BrILi2 (P3m1, #156) | DFT-HSE06 | mean atomic volume: 28.9 Å³ per atom
Ce3Cr2N6 (I4/mmm, #139) | DFT-r2SCAN | shear elastic modulus: 96 GPa | elastic modulus (E): 243 GPa
Bi2O5 (C2/c, #15), non-spin-polarized | DFT-PBE | formation energy per atom: -0.62 eV atom⁻¹
Ca4La2Na4O9 (Cmmm, #65) | DFT-r2SCAN | mean atomic volume: 15.2 Å³ per atom
Li9BN4 (P2/m) | DFT-r2SCAN | net magnetization: 0.00 μB/atom
Be3O4Sr (P-62c, #190) | DFT-PBE | mean atomic volume: 10.4 Å³ per atom [experiment: volume 10.21 Å³/atom (diffraction)]
KMnMoF6 (F-43m) | DFT-PBE | net magnetization: 0.22 μB/atom
KAu4Sn2 (I4/mcm) | DFT-PBE | density ρ: 10.25 g cm⁻³ | energy relative to competing phases: 16 meV atom⁻¹ | atomization energy per atom: 3.02 eV atom⁻¹ | DOS at E_F: 0.33 per eV per atom
OsPTe (P21/c) | DFT-HSE06 | computed smallest direct band-gap energy E_g,dir: 2.36 eV
Mn4S5Zn (I-4m2, #119) | r²SCAN+rVV10 | formation energy per atom: -1.07 eV atom⁻¹
Tl2GeBr6 (Fm-3m) | rev-vdW-DF2 | formation energy per atom: -0.67 eV atom⁻¹
CsLuSe2 (P63/mmc, #194) | DFT-r2SCAN | formation energy per atom: -1.95 eV atom⁻¹
CCdFO3Rb (P-6m2, #187) | DFT-HSE06 | computed energy gap: 3.58 eV [experiment: optical gap 5.05 eV (powder, diffuse reflectance)]
AuNa2Sb (Cmcm, #63) | r²SCAN+rVV10 | density ρ: 6.03 g cm⁻³ | energy relative to competing phases: -45 meV atom⁻¹ | atomization energy per atom: 2.73 eV atom⁻¹
Rb2Au3 (R-3m) | DFT-r2SCAN | net magnetization: 0.00 μB/atom
MnO2Sr (P21/c, #14) | r²SCAN+U | largest site-resolved magnetic moment: 3.87 Bohr magnetons | saturation magnetisation μ_0M_s: 0.00 T | E(lowest non-FM order) − E(FM): -145 meV per magnetic atom
cubic antiperovskite Ca3GeO, non-spin-polarized | DFT-r2SCAN | mean atomic volume: 20.8 Å³ per atom [experiment: Ca3GeO (Pm-3m): volume 21.14 Å³/atom (diffraction)]
Co3F12Li2 (P1, #1) | r²SCAN+U | computed smallest direct band-gap energy E_g,dir: 0.76 eV
Ca7Fe2O10 (P-3m1, #164) | r²SCAN+U | density ρ: 3.63 g cm⁻³ | energy relative to competing phases: 37 meV atom⁻¹
B3LiN6 (P31m, #157) | DFT-PBE | formation energy per atom: -0.64 eV atom⁻¹
MgO2V (R-3m, #166) | DFT-PBE | density ρ: 4.64 g cm⁻³ | energy relative to competing phases: 171 meV atom⁻¹ | atomization energy per atom: 5.45 eV atom⁻¹
vanadium dioxide fluoride (Cmcm, #63) | r²SCAN+rVV10 | mean atomic volume: 11.6 Å³ per atom
As4Bi4Te3 (R-3m, #166) | r²SCAN+rVV10 | density ρ: 7.78 g cm⁻³ | energy relative to competing phases: 81 meV atom⁻¹ | atomization energy per atom: 2.78 eV atom⁻¹ | DOS at E_F: 0.13 per eV per atom
K5NaS3 (P3m1) | HSEsol | net magnetization: 0.00 μB/atom